{"formula": "Al6WCu", "sg": "P4/mmm, No. 123", "case": "on the lattice of TiWAl6", "xc": "DFT (PBE)", "density of states N(E) averaged over approximately EF ± 0.2 eV [states/eV per atom]": 0.548}
{"formula": "hexagonal MgB2", "case": "-0.8% biaxial strain in the (11-20) plane", "xc": "DFT (PBEsol)", "density of states N(E) averaged over approximately EF ± 0.2 eV [states/eV per atom]": 0.232, "mean magnitude of the group velocity on the Fermi surface [10⁵ m/s]": 8.469, "Drude ħω_p (rms average over x, y and z) [eV]": 7.204, "direction-averaged ρλ [10⁻¹⁶ Ω m²]": 8.799, "strain-induced change in total energy [meV per atom]": 1.389, "average of the two in-plane principal stresses (tension taken as positive) [GPa]": -3.113, "observed": "MgB2 (P6/mmm): plasma energy = 6.3 eV (roughly, along c, from the spectral weight below 1.7 eV, at room temperature, by ellipsometry and reflectivity, on a single crystal)"}
{"formula": "AlB2-type NbB2", "sg": "P6/mmm", "case": "+1% biaxial strain in the (11-20) plane", "xc": "DFT (PBE)", "density of states N(E) averaged over approximately EF ± 0.2 eV [states/eV per atom]": 0.368, "mean magnitude of the group velocity on the Fermi surface [10⁵ m/s]": 7.718, "Drude ħω_p (rms average over x, y and z) [eV]": 8.216, "direction-averaged ρλ [10⁻¹⁶ Ω m²]": 6.174, "strain-induced change in total energy [meV per atom]": 3.412, "average of the two in-plane principal stresses (tension taken as positive) [GPa]": 5.934}
{"formula": "hcp Cd", "xc": "DFT (PBE)", "density of states N(E) averaged over approximately EF ± 0.2 eV [states/eV per atom]": 0.268, "mean magnitude of the group velocity on the Fermi surface [10⁵ m/s]": 12.62, "Drude ħω_p (rms average over x, y and z) [eV]": 7.842, "intraband plasma frequency ωp (E ∥ ab) [eV]": 7.545, "c-axis Drude plasma frequency [eV]": 8.403, "direction-averaged ρλ [10⁻¹⁶ Ω m²]": 12.06}
{"formula": "B2 AlIr", "case": "at 4 GPa", "xc": "DFT (r2SCAN)", "remark": "doubtful", "density of states N(E) averaged over approximately EF ± 0.2 eV [states/eV per atom]": 0.197, "mean magnitude of the group velocity on the Fermi surface [10⁵ m/s]": 4.315}
{"formula": "NiAs-type VP", "xc": "DFT-LDA", "density of states N(E) averaged over approximately EF ± 0.2 eV [states/eV per atom]": 0.602}
{"formula": "NbSi2", "sg": "P6422", "case": "on the lattice of CrSi2", "xc": "DFT (r2SCAN)", "density of states N(E) averaged over approximately EF ± 0.2 eV [states/eV per atom]": 0.355}
{"formula": "B20 PtAl", "sg": "P213", "xc": "DFT (PBEsol)", "density of states N(E) averaged over approximately EF ± 0.2 eV [states/eV per atom]": 0.210, "Voigt–Reuss–Hill shear modulus [GPa]": 81.15, "polycrystalline Young's modulus (Hill) [GPa]": 214.9, "C11 [GPa]": 320.0, "C12 [GPa]": 145.8, "C44 [GPa]": 77.42}
{"formula": "B19 IrW", "xc": "DFT (r2SCAN)", "density of states N(E) averaged over approximately EF ± 0.2 eV [states/eV per atom]": 0.588, "mean magnitude of the group velocity on the Fermi surface [10⁵ m/s]": 6.029, "Drude ħω_p (rms average over x, y and z) [eV]": 6.731, "direction-averaged ρλ [10⁻¹⁶ Ω m²]": 7.387}
{"formula": "Rb", "sg": "Im-3m", "case": "+0.8% biaxial strain in the (001) plane", "xc": "PBE+SOC", "density of states N(E) averaged over approximately EF ± 0.2 eV [states/eV per atom]": 0.758, "mean magnitude of the group velocity on the Fermi surface [10⁵ m/s]": 8.128, "Drude ħω_p (rms average over x, y and z) [eV]": 4.330, "intraband plasma frequency ωp (E ∥ ab) [eV]": 4.330, "c-axis Drude plasma frequency [eV]": 4.329, "direction-averaged ρλ [10⁻¹⁶ Ω m²]": 22.42, "observed": "unstrained Rb (Im-3m): plasma energy = 3.65 eV (from optical plasma edge, core polarisation neglected)"}
{"formula": "TaWMo2", "sg": "F-43m", "xc": "DFT (r2SCAN)", "density of states N(E) averaged over approximately EF ± 0.2 eV [states/eV per atom]": 0.411, "mean magnitude of the group velocity on the Fermi surface [10⁵ m/s]": 7.588, "Voigt–Reuss–Hill shear modulus [GPa]": 116.0, "polycrystalline Young's modulus (Hill) [GPa]": 304.0, "C11 [GPa]": 468.0, "C12 [GPa]": 167.2}
{"formula": "rock salt InSe", "sg": "Fm-3m, No. 225", "xc": "WC", "density of states N(E) averaged over approximately EF ± 0.2 eV [states/eV per atom]": 0.499, "mean magnitude of the group velocity on the Fermi surface [10⁵ m/s]": 8.359, "Drude ħω_p (rms average over x, y and z) [eV]": 6.527, "direction-averaged ρλ [10⁻¹⁶ Ω m²]": 10.80}